Simulation summary

crystal; space group; case; functional; result; measured
Sr2TeCl2; P-3m1; -; r²SCAN; formation enthalpy -2.5 eV atom⁻¹; -
calcite LuBO3; -; -; GGA-PBE; V/N 12 A^3/atom; volume = 11.31 Å³/atom (diffraction)
ordered SmMg1.5Zn0.5; R-3m; -; GGA-PBEsol; energy to promote an f electron to empty band states (Hubbard-I limit) 5.3 eV; -
SrCm2HfO6; P21; -; r²SCAN; calculated energy band gap 3.4 eV; -
MnVSiO5; Cc; -; r2SCAN+U; net spin moment 0.0 μ_B/atom; -
manganese vanadium selenide MnVSe2; Fd-3m; -; r²SCAN; V/N 19 A^3/atom; -
PbSO4; Cmcm; -; GGA-PBE; "density 5.28 g/cc; ΔE vs. competing phases -130 meV atom⁻¹; cohesive energy Ec 4.53 eV atom⁻¹"; PbSO4 (Pnma): density = 6.3 g/cm³, cohesive energy = 2390.4 kJ/mol (298 K)
Rb2K2O(O2); C2/m; -; r2SCAN+rVV10; net spin moment 0.0 μ_B/atom; -
LiAlSiI6Br2; P213; -; r²SCAN; net spin moment 0.0 μ_B/atom; -
SrAl2Se2S2; C2; -; HSE06; V/N 25 A^3/atom; -
Pa-Al compound PaAl3; P63/mmc; -; r²SCAN; "shear modulus 54 GPa; Young's modulus E 137 GPa"; -
strontium niobium molybdenum oxide Sr2NbMoO6; P21/c; -; r²SCAN; V/N 13 A^3/atom; -
cesium hydride Cs5H23; P3; -; HSE06; calculated energy band gap 3.4 eV; -
RhTl; P63/mmc; no spin; r²SCAN; V/N 20 A^3/atom; -
lithium oxide LiO2; P21212; NM calculation; r2SCAN+rVV10; "density 2.56 g/cc; cohesive energy Ec 3.45 eV atom⁻¹"; -
barium manganese sulfide Ba2MnS3; Pnma; -; r2SCAN+rVV10; V/N 27 A^3/atom; volume = 27.35 Å³/atom (25 K, diffraction)
sodium strontium iron oxide NaSrFe2O6; Fm-3m; transition: Curie; PBE force theorem; "θCW (magnetic force theorem) 508 K; force-theorem magnon bandwidth 148 meV; spin-wave stiffness constant (magnetic force theorem) 236 meV Å²"; -
rubidium cadmium oxide Rb2CdO2; Pbcn; -; r²SCAN; "density 4.94 g/cc; ΔE vs. competing phases -23 meV atom⁻¹; cohesive energy Ec 2.90 eV atom⁻¹"; -
vanadium selenide V5Se4; I4/m; -; r²SCAN; net spin moment 0.0 μ_B/atom; -
α-Gd2S3; -; -; HSE06; "largest atomic magnetic moment 7.00 Bohr magnetons; lowest energy among non-FM spin configurations, referenced to FM -1 meV per magnetic atom"; -
Li2MnN2H2; Ima2; -; r2SCAN+rVV10; "largest atomic magnetic moment 3.59 Bohr magnetons; magnetization 0.00 T; lowest energy among non-FM spin configurations, referenced to FM -498.1 meV per magnetic atom"; -
lithium tantalum oxide Li4Ta2O7; I4/mmm; -; r²SCAN; "density 6.18 g/cc; ΔE vs. competing phases 62 meV atom⁻¹; cohesive energy Ec 5.98 eV atom⁻¹"; -
Cs2Zr(PO4)2; P-3m1; -; r²SCAN; formation enthalpy -2.8 eV atom⁻¹; -
lead manganese oxide PbMnO3; P2/c; -; r2SCAN+rVV10; V/N 14 A^3/atom; -